When KAgCl3 (C2/c) is calculated with SCAN+rVV10, the volume is 26.1 Å³/atom. We ran DFT-HSE06 on monoclinic Zr₆AlGa₂N₃ (C2/m) and found that its volume is 16.0 Å³/atom. We ran LAK on BaSrMgH6 (P3m1) and found that its volume is 13.4 Å³/atom. We ran WC on trigonal SnPbMg₂Se₂Te₂ (P3m1) and found that its volume is 31.2 Å³/atom. When trigonal TiSnPtSe₆ (P312) (8 GPa) is calculated with r2SCAN+rVV10, the volume is 20.7 Å³/atom. When Pb2CdHgSe4 (I-42m) is calculated with PET-OMAD-S (machine-learned potential), the volume is 33.3 Å³/atom. We ran DFT-PBEsol on monoclinic TaNb₂Ni₂Al₇ (Cm) and found that its volume is 14.9 Å³/atom. We ran rev-vdW-DF2 on orthorhombic CN₆O (Pnma) (4 GPa) and found that its volume is 11.0 Å³/atom. Experiment gives CN6O (Pnma) at ambient pressure a volume of 13.58 Å³/atom (150 K, diffraction).